First-principles data

When hcp La [P63/mmc] (-0.8% biaxial strain in the (0001) plane) is calculated with LDA, the volume per atom is 32 Å³/atom. When unstrained La (Fm-3m) is measured, the volume is 37.03 Å³/atom (diffraction).
When 3C-AlN is calculated with GGA-PBEsol, the isotropic Poisson ratio (VRH) is 0.251, the Vickers hardness HV from an empirical formula is 18.14 GPa, the vL (polycrystal) is 10.54 km s⁻¹, the transverse elastic wave velocity in the polycrystal is 6.083 km s⁻¹ and the Debye characteristic temperature from elastic data is 918.8 K. Measurements on AlN (P63mc) find a Poisson's ratio of 0.238 (ceramic), a longitudinal speed of sound of 11 km/s, a transverse speed of sound of 6.4 km/s (from the single-crystal elastic constants) and a Debye temperature of 1150 K (298 K). Measurements on AlN (phase not stated) find a Knoop hardness of 12 GPa (1 kg load).
When HgCd6Te7 [R3m] is calculated with RPBE, the volume per atom is 38 Å³/atom.
When CrCu2AgO4 [C2/c] is calculated with PBE+U, the magnetic moment per atom is 0.1 μB per atom.
When Ga3PAs2 [P3m1] (+0.5% biaxial strain in the (0001) plane) is calculated with GGA-PBE, the perpendicular strain ε⊥ along the (0001) normal is -0.204 %.
When Mg5S4Se [R3m] is calculated with MACE-MPA-0 (machine-learned potential), the volume per atom is 24 Å³/atom.
We ran GGA-PBE on cubic CoNdO3 and found that its density of electronic states g(E) within roughly 0.2 eV on either side of the Fermi level is 1.964 states/eV per atom, its spin polarization ratio near the Fermi energy is 91.67 % and its largest local magnetic moment (spin contribution) is 2.921 Bohr magnetons.
We ran r²SCAN on PbBaO3 [Imma] (relaxed from Imma) (remark: doubtful: it includes the strain energy of another functional's geometry) and found that its E_f is -2.0 eV atom⁻¹.
We ran GGA-PBEsol on VTa3O10 [Pm] ((100) in-plane biaxial strain of +1.5%) and found that its lattice parameter a is 3.856 Å, its b is 3.840 Å, its c is 12.88 Å, its theoretical density is 6.563 g/cm^3, its mean nearest-neighbour distance is 1.870 Å and its longest Ta–neighbour distance in the first coordination sphere is 2.293 Å.
When In2AlBN4 [Cm] is calculated with AM05 (remark: doubtful), the harmonic average of the effective mass of holes over crystal directions is 1.434 m_e.
We ran rVV10 on CuGe2HfO5 [P3m1] and found that its calculated E_gap is 0.0 eV.
When GePb3 [P-4m2] (at a pressure of 3 GPa) is calculated with GGA-PBE, the volume change is -7.995 %.
We ran LDA on GeZr2O6 [C222] (at the lattice parameters of GeTi2O6) and found that its calculated minimum direct band gap is 4.263 eV.
When D03 Fe3Ga [Fm-3m] (at 5 GPa) is calculated with GGA-PBEsol, the lattice parameter a is 5.654 Å, the theoretical density is 8.721 g/cm^3, the mean nearest-neighbour distance is 2.448 Å and the mean distance between the gallium site and the 8 closest atoms is 2.448 Å. Experimentally, Fe3Ga (Fm-3m) at ambient pressure has a = 5.812 Å.
When α-SnCsBr3 ((110) in-plane biaxial strain of -1%) is calculated with GGA-PBEsol, the E(ε) − E(0) is 0.977 meV/atom and the avg. in-plane stress (+ = tension) is -0.377 GPa.
When Mo2SeTe3 [P-6m2] is calculated with rev-vdW-DF2, the lattice parameter a is 3.479 Å, the theoretical density is 7.443 g/cm^3 and the mean nearest-neighbour distance is 2.669 Å.